{"compound": "BiAlO3(001)", "space_group": "No. 54", "system": "9.8 Å film", "method": "SOGGA", "theoretical minimum direct energy gap [eV]": 2.071}
{"compound": "ordered Sr0.8Ca0.2O", "space_group": "No. 87", "method": "SCAN+rVV10", "theoretical minimum direct energy gap [eV]": 3.861}
{"compound": "ordered Ga0.4Al0.6As0.2Sb0.8(010)", "space_group": "No. 8", "system": "4.3 Å film", "method": "sX-LDA", "theoretical minimum direct energy gap [eV]": 1.796}
{"compound": "fluorite-type mercuric fluoride(110)", "system": "21.5 Å film", "method": "r²SCAN+SOC", "theoretical minimum direct energy gap [eV]": 1.209}
{"compound": "KIrS2(11-20)", "space_group": "No. 160", "system": "9.2 Å film", "method": "DFT (PBEsol)", "theoretical minimum direct energy gap [eV]": 0.355}
{"compound": "CaAuAs(11-20)", "space_group": "No. 186", "system": "8.8 Å film", "method": "HSE06 hybrid DFT", "theoretical minimum direct energy gap [eV]": 1.147}
{"compound": "ordered Sc0.2In0.8N(010)", "space_group": "No. 8", "system": "7.0 Å film", "method": "HISS", "theoretical minimum direct energy gap [eV]": 2.189}
{"compound": "Cu2HfS2Se(001)", "space_group": "No. 12", "system": "19.9 Å film", "method": "r²SCAN+rVV10", "theoretical minimum direct energy gap [eV]": 0.883}
{"compound": "InSbSe3", "space_group": "P3m1", "system": "sheet, 2 layers", "method": "rVV10", "theoretical minimum direct energy gap [eV]": 0.850, "measured": "bulk InSbSe3 (Pnma): band gap = 0.92 eV (optical measurement)"}
{"compound": "FrKCl2(11-20)", "space_group": "No. 166", "system": "11.7 Å film", "method": "HSE12s+SOC", "theoretical minimum direct energy gap [eV]": 5.165}
{"compound": "RhSbSe4", "space_group": "No. 12", "system": "sheet, 1 layer", "method": "HISS+SOC", "theoretical minimum direct energy gap [eV]": 1.760}
{"compound": "Mg2PbS3(11-20)", "space_group": "No. 164", "system": "9.5 Å film", "method": "HSE06 hybrid DFT", "theoretical minimum direct energy gap [eV]": 1.508}
{"compound": "MgCdSSe", "space_group": "Cm", "system": "(010) surface, 8.3 Å film", "method": "DFT (PBEsol)", "theoretical minimum direct energy gap [eV]": 2.262}
{"compound": "ordered Sn0.5Ge0.25Si0.25(010)", "space_group": "No. 6", "system": "6.4 Å film, hydrogen-capped", "method": "HSE06 hybrid DFT", "theoretical minimum direct energy gap [eV]": 2.603}
{"compound": "Pb4SnSe5(100)", "space_group": "No. 12", "system": "12.4 Å film", "method": "r²SCAN-L", "theoretical minimum direct energy gap [eV]": 0.965}
{"compound": "ordered In0.5Ga0.5S(010)", "space_group": "No. 11", "system": "7.3 Å film", "method": "HSE06 hybrid DFT", "theoretical minimum direct energy gap [eV]": 2.564}
{"compound": "In3Ga3Se4Te2", "space_group": "Cm", "method": "HSE06@PBE", "theoretical minimum direct energy gap [eV]": 1.114}
{"compound": "ordered CdS0.2Se0.8", "space_group": "No. 119", "method": "HISS", "theoretical minimum direct energy gap [eV]": 1.957}
{"compound": "KGaPo2(100)", "space_group": "No. 140", "system": "8.7 Å film", "method": "HSE12", "theoretical minimum direct energy gap [eV]": 2.108}
{"compound": "NbN (niobium nitride)", "space_group": "No. 109", "system": "(110) surface plane, 6.1 Å film", "method": "HSE06 hybrid DFT", "theoretical minimum direct energy gap [eV]": 0.660}
{"compound": "TaO2 (tantalum dioxide)", "space_group": "No. 88", "method": "HSE06 hybrid DFT", "theoretical minimum direct energy gap [eV]": 1.410, "measured": "TaO2 (P42/mnm): band gap = 0.3 eV (film, spectroscopic ellipsometry)"}
{"compound": "Na3BrI2(100)", "space_group": "No. 71", "system": "11.0 Å film", "method": "HSEsol", "theoretical minimum direct energy gap [eV]": 4.193}
{"compound": "ordered W0.4Mo0.6SSe", "space_group": "No. 8", "system": "sheet, 2 layers", "method": "HSE06+D3(BJ)", "theoretical minimum direct energy gap [eV]": 1.846}
{"compound": "Cs3CoH6", "space_group": "Fm-3m", "system": "(110) surface, 9.3 Å film", "method": "r2SCAN meta-GGA", "theoretical minimum direct energy gap [eV]": 1.208}